DFT results

HSE06 predicts that Cu3 La1 O6 Y2 (#12) has a computed energy band gap of 3.83 eV.
evGW@r2SCAN predicts that Au1 C4 N4 Na3 (#161) has a computed energy band gap of 7.82 eV.
r²SCAN predicts that In1 N3 Sc2 (#71) (at 10 GPa) has a lattice constant a of 3.191 Å, a b of 4.499 Å, a unit-cell edge length c of 9.497 Å, a volumetric mass density of 6.010 g/cc, an average nearest-neighbor distance of 2.212 Å and a shortest Sc nearest-neighbour distance of 2.193 Å.
vdW-DF-C09 predicts that Ag1 Ca1 In1 Y1 (#216) has a V/N of 24.7 Å^3/atom.
LDA gives MoSi2-type Au2Al (-1% biaxial strain in the (001) plane) a DOS within ~0.2 eV of EF of 0.223 states/eV per atom, a mean Fermi velocity ⟨vF⟩ of 11.91 10⁵ m/s, a strain energy of 1.649 meV atom⁻¹ and a direction-averaged in-plane stress σip (positive for tension) of -1.595 GPa.
HSE06 predicts that Al3 Cu1 Ga2 Y3 (#189) has a V/N of 19.9 Å^3/atom.
PET-OMat-S (machine-learned potential) predicts that MnFe2Ga3 (Cmmm) has a formation energy from the elements of -0.14 eV/atom.
SevenNet-l3i5 (machine-learned potential) gives Ca1 Ge1 K2 O4 (#82) a Voigt–Reuss–Hill shear modulus of 14.61 GPa, a Young's modulus (Voigt–Reuss–Hill average) of 39.31 GPa, a single-crystal elastic constant C11 of 85.22 GPa, a single-crystal elastic constant C12 of 27.80 GPa, a single-crystal elastic constant C13 of 39.22 GPa and a single-crystal elastic constant C33 of 37.90 GPa.
PET-OMat-S+D3(BJ) (machine-learned potential) gives ordered HfSe1.5S0.5 (#164) a mean phonon thermal conductivity κph at a temperature of 300 K of 5.725 W/mK, a lattice thermal conductivity κ⊥ (normal to c) at room temperature of 7.539 W/mK, a lattice thermal conductivity in the c direction at room temperature of 2.097 W/mK and a directionally averaged lattice thermal conductivity at room temperature without isotope scattering of 5.769 W/mK.
PET-OMat-S+D3(BJ) (machine-learned potential) predicts that Pt1 S4 Se2 Te2 Ti3 (#1) (on the lattice of Sn3PtS4Se2Te2) (remark: doubtful: a control may not isolate what it is meant to, or may not be quite as described; without LO-TO splitting) has a highest-frequency Γ mode without LO–TO splitting of 369 cm^-1.
AM05 predicts that Cr1 Pt4 (#87) (remark: not the ground state; doubtful: it includes the strain energy of another functional's geometry) has a formation energy from the elements of -0.10 eV/atom.
GGA-PBEsol gives LiNbO3-type ZnGeO3 (R3c) a minimum optical phonon frequency ω_min at the Γ point (imaginary modes negative) of 123.1 cm^-1, a direction-averaged optical dielectric constant of 4.848, a directionally averaged long-wavelength refractive index of 2.202 and a birefringence Δn (ne − no) of -0.022.
GGA-PBEsol predicts that Ag3 Nb1 Se2 Te2 (#35) has a directional harmonic mean hole mass ⟨1/mh*⟩⁻¹ of 0.446 mₑ, a Voigt–Reuss–Hill shear modulus of 12.51 GPa, a Young's modulus (Voigt–Reuss–Hill average) of 32.24 GPa, an isotropic Poisson ratio (VRH) of 0.288 and a speed of sound (longitudinal, polycrystalline) of 2.685 km/s.
GGA-PBEsol gives C1 Ge2 N4 (#41) a formation energy from the elements of 0.02 eV/atom.
r²SCAN gives Pt5 Sr1 (#191) a DOS within ~0.2 eV of EF of 0.569 states/eV per atom, a ħω_p (directional average) of 4.883 eV, an intraband plasma frequency ωp (E ∥ c) of 5.525 eV, a ρ0λ averaged over transport directions of 12.43 10⁻¹⁶ Ω m², a resistivity–mean free path product in the basal plane of 15.13 10⁻¹⁶ Ω m² and a c-axis resistivity–mean free path product of 9.164 10⁻¹⁶ Ω m².
WC predicts that Cd3ZnO4 (P-43m) (+0.5% biaxial strain in the (110) plane) has a V/N of 15.1 Å^3/atom.
r2SCAN+D3(BJ)-ATM predicts that YFI2 (P63/mmc) has a V/N of 28.3 Å^3/atom.
HSE12s gives Si1 Ta1 (#109) a computed energy band gap of 0.00 eV.
HSE06 gives IrIn6 (P4/mmm) (-3% biaxial strain in the (001) plane, other dimensions held) a DOS within ~0.2 eV of EF of 0.401 states/eV per atom, a strain energy of 21.16 meV atom⁻¹ and a direction-averaged in-plane stress σip (positive for tension) of -5.144 GPa.
r²SCAN gives Al2 O4 Sr1 (#5) a lattice constant a of 8.975 Å, a b of 5.068 Å, a unit-cell edge length c of 8.501 Å, a volumetric mass density of 3.539 g/cc, an average nearest-neighbor distance of 1.858 Å and a β angle of the conventional unit cell of 93.65 degrees.
DD-r2SCANH gives Ba2 Br3 H3 O3 Sr1 (#146) (+2% uniaxial strain along [11-20]) a computed energy band gap of 7.09 eV.
PET-MAD-S 1.6+D3(BJ) (machine-learned potential) predicts that At2 H1 La1 (#194) has a single-crystal elastic constant C44 of 8.95 GPa and an isotropic Poisson ratio (VRH) of 0.257.
DD-r2SCANH gives Br4 Ga1 I2 Mg1 Tl1 (#5) a computed energy band gap of 3.75 eV.
In the lab, unstrained MgSiO3 (enstatite, Pbca) shows a band gap of 8.8 eV (300 K, normal-incidence specular reflectance). BLYP predicts that ilmenite-type MgSiO3 (-0.75% uniaxial strain along [1-100]) has a computed smallest direct gap of 6.634 eV.
r2SCAN+SOC gives ordered Ba0.5Ca0.5IrGe3 (#38) a DOS within ~0.2 eV of EF of 0.358 states/eV per atom.
GGA-PBEsol predicts that In1 O2 P1 S2 (#1) has a directional harmonic mean hole mass ⟨1/mh*⟩⁻¹ of 1.192 mₑ, a Voigt–Reuss–Hill shear modulus of 10.56 GPa, a Young's modulus (Voigt–Reuss–Hill average) of 26.68 GPa, an isotropic Poisson ratio (VRH) of 0.264 and a speed of sound (longitudinal, polycrystalline) of 3.217 km/s.
GGA-PBEsol predicts that Pt2AlGaGe2 (P-4m2) has a DOS within ~0.4 eV of EF of 0.308 states/eV per atom and a PtAlGe–PtGaGe mixing energy (F-43m endmembers as reference) of 0.181 meV atom⁻¹.
Experimentally, unstrained Ba1 O3 Zr1 (cubic perovskite, Pm-3m) has a highest zone-centre phonon of 516 cm⁻¹ (single crystal, infrared reflectivity with Kramers-Kronig analysis). r²SCAN gives Ba1 O3 Zr1 (#140) (+1.5% shear strain between [110] and [001]) (remark: without LO-TO splitting) a highest-frequency Γ mode without LO–TO splitting of 798 cm^-1.
HSE06 predicts that kesterite Cu2ZnGeTe4 (+1% uniaxial strain along [100]) has a computed energy band gap of 0.54 eV.
HSE06 predicts that ordered CoPSe0.25S0.75 (#146) has a formation energy from the elements of -0.56 eV/atom.
r²SCAN gives GaAl2N2P (Cm) (+2.4% biaxial strain in the (100) plane) a strain energy of 14.34 meV atom⁻¹ and a direction-averaged in-plane stress σip (positive for tension) of 7.016 GPa.
LDA predicts that Mg2 O6 Sb1 Y1 (#148) has an electron effective mass of 0.41 mₑ.